Calculated properties

compound & symmetry & system & functional & mean atomic volume [A^3/atom] & expt. \\
\hline
AgCu$_3$Ir & Cm, no. 8 & biaxially strained by +3.6% in the (001) plane & HSE12s & 14.2 & - \\
Hf$_3$Se$_4$Te$_2$ & P$\bar{3}$m1, no. 164 & - & r2SCAN+rVV10 & 27.1 & - \\
Heusler Cu$_2$GdIn & - & - & PET-OMat-S (machine-learned potential) & 18.5 & volume 18.32 Å³/atom (diffraction) \\
rock-salt lanthanum monoxide & Fm$\bar{3}$m, no. 225 & biaxially strained by +1.5% in the (001) plane & r2SCAN meta-GGA & 17.4 & - \\